Calculated properties

r2SCAN+SOC predicts that ordered TaAs0.25P0.75 (space group Cm) has a cell volume per atom of 16.1 Å3/atom.

TM gives ZrTaMo2 (space group Fm-3m) a cell volume per atom of 17.4 Å3/atom.

PBEsol gives Y2CN2O2 (space group P63/mmc) a cell volume per atom of 13.7 Å3/atom.

HSE06 predicts that BiO2 (bismuth dioxide) (space group C2/c) has a cell volume per atom of 14.5 Å3/atom. When it is measured, the volume is 13.98 Å³/atom (diffraction).

r2SCAN+SOC gives Cu2SiSe3 (space group Cc) a cell volume per atom of 20.7 Å3/atom.

HSE06 gives InGa5P6 (space group P3m1) a cell volume per atom of 21.3 Å3/atom.

MACE-MPA-0 (machine-learned potential) predicts that In4SnO8 (space group C2/m) (ε_[001] = -2.4%, uniaxial) has a cell volume per atom of 15.0 Å3/atom.

PET-OMAD-S+D3(BJ) (machine-learned potential) gives Ga4TeSeS2 (space group Cm) (under biaxial strain of -1% in the (100) plane) a cell volume per atom of 22.9 Å3/atom.